When LaYO$_3$ in P6/mmm, #191 is calculated with HSE12, the calculated band gap E$_g$ is 3.60 eV.
We ran DFT (PBEsol) on Li2CuAgO4 in Pmm2 (remark: doubtful: the cell and its end members may not have kept one structure) and found that its alloy formation enthalpy from the Pmmm parent compounds Cu$_3$AgO$_4$ and Li$_3$AgO$_4$ is -47.65 meV atom⁻¹.
We ran r²SCAN+D3(BJ) on a sheet of ZrF4 in Ccce (1 layer) and found that its E$_{vac}$ − E$_{VBM}$ is 10.35 eV.
We ran hybrid DFT (HSE06) on a (010) film of Mn$_2$GeO$_4$ (about 14 Å thick, with Co for the outermost Mn) and found that its E$_{vac}$ − E$_{VBM}$ is 5.71 eV.
When Rh$_2$PdAl$_3$ in P4/mmm, #123 is calculated with DFT (PBEsol), the single-crystal elastic constant C33 is 228.2 GPa, the single-crystal elastic constant C44 is 109.8 GPa and the Hill-averaged Poisson ratio is 0.316.
We ran hybrid DFT (HSE06) on a Zn atom occupying a S lattice site in GaS in R$\bar{3}$m, #166 (1 in 14) and found that its calculated largest E$_g$ near the Fermi energy is 0.779 eV and its calculated energy gap between occupied and unoccupied states is 0.189 eV. When GaS (3-layer polytype, R-3m) is measured, the band gap is 2.55 eV (film, room-temperature photoluminescence).
When an As atom occupying an O lattice site (site 1 of 6) in Zn$_2$BiVO$_6$ in P$\bar{1}$, #2 (1 in 24) is calculated with DFT (PBEsol) (remark: doubtful), the calculated largest E$_g$ near the Fermi energy is 0.878 eV. As measured, undoped Zn2BiVO6 (P-1) has a band gap of 2.4 eV (powder, diffuse reflectance).
We ran DFT (PBEsol) on a neutral Ni vacancy defect in CaLaPt$_2$Ni$_6$B$_2$ in P6/mmm, #191 (36-atom cell) and found that its electronic density of states near the Fermi level (within about 0.4 eV) is 0.438 states/eV per atom.
When Ga5Al2PAs6 in I-4m2 is calculated with hybrid DFT (HSE06), the calculated largest E$_g$ near the Fermi energy is 1.712 eV and the calculated energy gap between occupied and unoccupied states is 1.712 eV.
When a (010)-oriented CdSnAsSb surface in Cc, #9 (17.9 Å film) is calculated with DFT (PBEsol), the E$_{vac}$ − E$_{VBM}$ is 4.71 eV.
When a Na atom occupying a Rh lattice site in Ti$_2$Rh in I4/mmm, #139 (1 in 9) is calculated with hybrid DFT (HSE06), the substitution energy E$_{sub}$ is 4.90 eV.
When Ba$_3$InSb$_2$O$_9$ in P$\bar{3}$m1, #164 is calculated with PBEsol+D3(BJ) (remark: doubtful: it includes the strain energy of another functional's geometry), the heat of formation is -2.34 eV per atom.
We ran r²SCAN+rVV10 on Mn3Si in Fm-3m (remark: doubtful: the cell isn't fully relaxed) and found that its electronic density of states near the Fermi level (within about 0.4 eV) is 0.514 states/eV per atom, its spin polarization ratio near the Fermi energy is 98.55 % and its highest spin magnetic moment among all atomic sites is 2.968 μ_B. Experimentally, it has an ordered moment of 0.19 μB (single crystal, for Mn, single-crystal neutron diffraction).
We ran DFT (PBEsol) on a (0001)-oriented C40 TiSi$_2$ surface in P6$_2$22, #180 (6.5 Å film) and found that its electronic density of states near the Fermi level (within about 0.2 eV) is 0.823 states/eV per atom.
When Ni substituting for Cu in Hf4Ir3Cu in Pmm2 (1 in 4) is calculated with optB88-vdW, the electronic density of states near the Fermi level (within about 0.4 eV) is 0.620 states/eV per atom.
We ran DFT (r2SCAN) on the (100) facet of monoclinic ordered Rb₀.₅K₀.₅SbS₂ in C2, monoclinic (7.6 Å film) and found that its electron affinity χ is 2.17 eV.
When LaAu$_2$ZnGa$_2$ in P$\bar{3}$m1, #164 is calculated with PET-MAD-S 1.6 (machine-learned potential), the single-crystal elastic constant C11 is 139.1 GPa, the single-crystal elastic constant C12 is 85.95 GPa, the single-crystal elastic constant C13 is 51.24 GPa, the single-crystal elastic constant C33 is 117.8 GPa and the single-crystal elastic constant C44 is -8.87 GPa.
We ran DFT (PBEsol) on LaIr$_2$Ge$_2$ in P4/nmm, #129 and found that its electronic density of states near the Fermi level (within about 0.4 eV) is 0.529 states/eV per atom.
We ran LDA+SOC on SnW$_3$Se$_8$ in P$\bar{3}$m1, #164 and found that its calculated band gap E$_g$ is 0.00 eV.
We ran hybrid DFT (HSE06) on Ru$_3$Pt$_4$NiAl$_4$ in Cm, #8 and found that its electronic density of states near the Fermi level (within about 0.4 eV) is 0.493 states/eV per atom.
We ran MACE-MPA-0 (machine-learned potential) on TiTaNi$_2$Si$_4$ in Pmm2, #25 and found that its Debye temperature from elastic wave velocities is 431.2 K.
When Hf$_2$Co$_2$Au in P4/mbm, #127 is calculated with DFT (PBEsol), the single-crystal elastic constant C33 is 217.4 GPa, the single-crystal elastic constant C44 is 81.18 GPa, the Hill-averaged Poisson ratio is 0.342, the aggregate compressional wave velocity V$_P$ is 4.264 km/s, the polycrystalline shear wave velocity is 2.088 km/s and the Debye temperature from elastic wave velocities is 280.9 K.
When the (001) surface of Mg4Co in C2/c (11.7 Å film) is calculated with LDA+SOC (remark: doubtful: it includes the strain energy of another functional's geometry), the surface energy γ is 0.91 J/m^2.
We ran B3PW91 on Cd$_4$Zn$_3$S$_4$Se$_3$ in R3m, #160 and found that its calculated largest E$_g$ near the Fermi energy is 2.078 eV and its calculated energy gap between occupied and unoccupied states is 2.078 eV.
We ran MACE-MPA-0 (machine-learned potential) on Sc$_9$Al$_3$O$_2$ in P$\bar{3}$m1, #164 and found that its single-crystal elastic constant C44 is 42.65 GPa and its Hill-averaged Poisson ratio is 0.233.
When In$_3$TiSn$_2$O$_6$ in C2/m, #12 is calculated with hybrid DFT (HSE06), the total magnetic moment per atom is 0.09 Bohr magnetons per atom.
We ran DFT (PBEsol) on a neutral Br vacancy defect in CuGaBr$_4$ in I$\bar{4}$, #82 (30-atom cell) and found that its total magnetic moment per cell is 1 μ_B and its highest spin magnetic moment among all atomic sites is 0.248 μ_B.
We ran r²SCAN+D3(BJ) on a sheet of VSnPtSe$_6$ in Cm, #8 (1 layer) and found that its heat of formation is -0.43 eV per atom.
We ran DFT (PBEsol) on a Pd atom occupying a Mg lattice site in spinel Mg$_2$VO$_4$ (1 in 16) and found that its electronic density of states near the Fermi level (within about 0.4 eV) is 0.338 states/eV per atom, its spin polarization ratio near the Fermi energy is 96.02 %, its total magnetic moment per cell is 6 μ_B and its highest spin magnetic moment among all atomic sites is 0.958 μ_B.
When a sheet of AsP in C2/m, #12 (1 layer) is calculated with HSE06+D3(BJ), the electron affinity χ is 3.78 eV.
We ran DFT (r2SCAN) on Ni$_3$Te$_2$Se$_4$ in C2/m, #12 and found that its a is 18.82 Å, its b-axis lattice constant is 3.696 Å, its c lattice constant is 4.993 Å, its ρ is 7.144 g cm⁻³, its mean nearest-neighbour distance is 2.443 Å and its conventional unit cell angle β is 90.10 °.
When a (10$\bar{1}$0)-oriented Sc$_2$Ir$_3$Ga surface in P$\bar{3}$m1, #164 (7.6 Å film) is calculated with DFT (PBEsol), the electronic density of states near the Fermi level (within about 0.2 eV) is 0.580 states/eV per atom.